Simulation summary

hybrid DFT (HSE06) predicts that lutetium silver fluoride (Lu₁₁Ag₉F₄₂) in P4/m, No. 83 has a calculated Eg (direct) of 4.41 eV, a mass per unit volume of 7.19 g/cm^3 and a ΔE vs. competing phases of 110 meV/atom.
As measured, Cu2GeS3 (Cc) has a band gap of 1.59 eV (exciton photoluminescence). hybrid DFT (HSE06) predicts that monoclinic Cu2GeS3 in Cc has a calculated Eg (direct) of 0.95 eV.
hybrid DFT (HSE06) gives thallium manganese oxide (TlMnO₄) in Pnma, No. 62 a calculated Eg (direct) of 2.13 eV.
r2SCAN+rVV10 gives lead thorium fluoride (PbThF₆) in Pmc2₁, No. 26 a calculated Eg (direct) of 5.59 eV.